Simulation summary

In₃GaPAs₃ (Cm, no. 8), (010) slab, t_film = 6.3 Å; DFT-HSE06; calculated energy gap: 1.03 eV
ZrI2, Cl substituting for I (site 1 of 2) in a sheet, 1 in 24; DFT-HSE06; electron affinity: 3.61 eV
γ-GaSe (R3m, no. 160); DFT-HSE06; calculated width of the largest electronic gap close to E_F: 1.849 eV; calculated E_LUMO − E_HOMO: 1.849 eV; vs expt.: band gap = 2.1 eV (Photoluminescence)
ZnGeO₃ (Pnma, no. 62); rigid-ion Morse (force field); volume: 9.3 Å³/atom